Simulation summary

Compound & Symmetry & Case & Functional & Remark & Result & measured \\
\hline
C2H7N3Se2 & P-1 & - & r2SCAN+rVV10 & - & cell volume per atom 10.4 A^3/atom & - \\
Au$_2$BiSe & No. 166 & - & GGA-PBEsol & - & single-crystal elastic constant C13 89.95 GPa; single-crystal elastic constant C33 102.2 GPa; single-crystal elastic constant C44 46.04 GPa; isotropic Poisson ratio (VRH) 0.404; speed of sound (longitudinal, polycrystalline) 3.098 km s⁻¹; transverse sound velocity v$_t$ of the polycrystalline aggregate 1.241 km s⁻¹ & - \\
GeH4 & I-43m & at 1 GPa & optB88-vdW & - & conduction-band effective mass 0.85 m₀ & - \\
Pt$_2$Cu$_3$Al$_5$ & No. 123 & +1.2% uniaxial deformation along [110] & HSE & - & mean density of states in a window of roughly ±0.2 eV centred on E$_F$ 0.208 states/eV per atom & - \\
C$_6$H$_4$BCl$_3$N$_2$Se & No. 12 & 6 GPa & PET-OMAD-S+D3(BJ) (machine-learned potential) & without LO-TO splitting & ω$_{max}$(Γ) 3216 1/cm & - \\
NbS3-I & P-1 & - & r2SCAN+D3(BJ) & - & calculated band gap 0.49 eV & band gap = 1.0 eV (photoconduction edge) \\
NbCo4Ge3 & I4/mmm & - & PET-OMat-S (machine-learned potential) & - & wavenumber of the lowest-lying optical phonon at the Brillouin zone centre (negative if imaginary) 92.78 1/cm & - \\
TiMo3S6Te2 & P3m1 & - & r2SCAN+D3(BJ) & - & mean density of states in a window of roughly ±0.4 eV centred on E$_F$ 0.216 states/eV per atom & - \\
Ca$_3$SiO & No. 62 & - & vdW-DF2 & - & calculated band gap 0.44 eV & band gap = 0.87 eV (powder, diffuse reflectance) \\
D019 Fe3Ge & P63/mmc & -1.2% uniaxial strain along [0001] & GGA-PBEsol & - & mean transverse normal strain 0.295 % & - \\
GaAl$_3$P$_3$As & No. 6 & - & EV93 & - & orientationally averaged effective hole mass (harmonic average) 0.319 m₀ & - \\
BaSiP$_2$O$_8$ & No. 12 & -2.4% (001) biaxial strain, out-of-plane dimension fixed & HSE06+BSE & - & index of refraction at 589 nm (excitons included) 1.730 & - \\
WAg2Ni2 & C2/m & -1% biaxial strain in the (001) plane & r²SCAN & - & longest W–neighbour distance in the first coordination sphere 3.106 Å & - \\
BiTe & No. 225 & - & HSE12 & - & calculated band gap 0.00 eV & - \\
Cd$_4$Se$_3$Te & No. 160 & - & B3LYP & - & calculated band gap 1.15 eV & - \\
Nb$_2$C & No. 164 & +1.5% (10$\bar{1}$0) biaxial strain & PBEsol+DMFT & - & maximum long-time d-shell magnetic moment in the paramagnetic phase 0.071 μB; largest instantaneous d-shell moment m$_{inst}$ 1.684 μB; QP mass enhancement 1.081 & - \\
Ti$_4$CrFe$_3$ & No. 123 & - & PET-OMat-S (machine-learned potential) & - & cell volume per atom 13.2 A^3/atom & - \\
Zn$_2$Pb$_2$SSe$_2$Te & No. 38 & - & DFT-LDA & doubtful: it includes the strain energy of another functional's geometry & formation energy -0.33 eV atom⁻¹ & - \\
BAl$_4$P$_4$As & No. 82 & - & PBEsol+D3(BJ) & - & calculated band gap 1.12 eV & - \\
ZrZnPbAl & Pmmm & -2.4% biaxial strain in the (001) plane, other dimensions held & r²SCAN & - & mean density of states in a window of roughly ±0.2 eV centred on E$_F$ 0.400 states/eV per atom; E$_{strain}$ 14.53 meV per atom; mean biaxial stress (tension positive) -5.210 GPa & - \\
MgCdSeTe & No. 160 & - & r²SCAN & - & formation energy -0.95 eV atom⁻¹ & - \\
C$_{22}$H$_{10}$Cl$_4$N$_2$ & No. 2 & - & DD-RSH-CAM & - & calculated smallest direct gap 3.142 eV & - \\
Nb$_6$FeBi$_2$ & No. 189 & -1.5% (11$\bar{2}$0) biaxial strain & MACE-MPA-0 (machine-learned potential) & - & cell volume per atom 18.7 A^3/atom & - \\
C$_{16}$H$_{12}$Se$_2$ & No. 14 & - & HSE06+D3 & - & cell volume per atom 11.4 A^3/atom & - \\
Sc$_2$ZrTiCo$_4$ & No. 123 & +2.4% (100) biaxial strain & r²SCAN & doubtful & length of lattice vector c 6.402 Å; calculated density 6.160 g cm⁻³; mean nearest-neighbor separation 2.677 Å; distance from titanium to the closest atom in its first coordination shell 2.653 Å; longest Ti–neighbour distance in the first coordination sphere 2.735 Å; strain along the (100) plane normal -1.544 % & - \\
Co$_4$Pd$_3$Ni$_2$ & No. 12 & - & PET-OMat-S (machine-learned potential) & - & modulus of rigidity (Hill average) 71.74 GPa; VRH Young's modulus 187.6 GPa; isotropic Poisson ratio (VRH) 0.308; speed of sound (longitudinal, polycrystalline) 5.095 km s⁻¹; transverse sound velocity v$_t$ of the polycrystalline aggregate 2.685 km s⁻¹; θ$_D$^el 385.4 K & - \\
AlN & Fm-3m & - & TASK & - & orientationally averaged effective hole mass (harmonic average) 0.574 m₀ & - \\
Sc$_2$SnN$_3$ & No. 164 & - & PET-OMAD-S (machine-learned potential) & - & K$_0$ 180 GPa & - \\
La$_2$YCu$_3$O$_6$ & No. 12 & +1.5% (001) biaxial strain & DFT-LDA & doubtful & conduction-band effective mass 0.65 m₀ & - \\
Ge$_7$Si & No. 115 & +2% axial strain along [100] at fixed cross-section & Tersoff (force field) & without LO-TO splitting & ω$_{max}$(Γ) 423 1/cm & - \\
Na$_2$AsGeH & No. 11 & - & vdW-DF-cx & - & calculated smallest direct gap 0.649 eV & - \\
Ti$_4$FeRh & No. 123 & -1.5% uniaxial deformation along [110] & DFT-LDA & - & mean density of states in a window of roughly ±0.2 eV centred on E$_F$ 0.864 states/eV per atom & - \\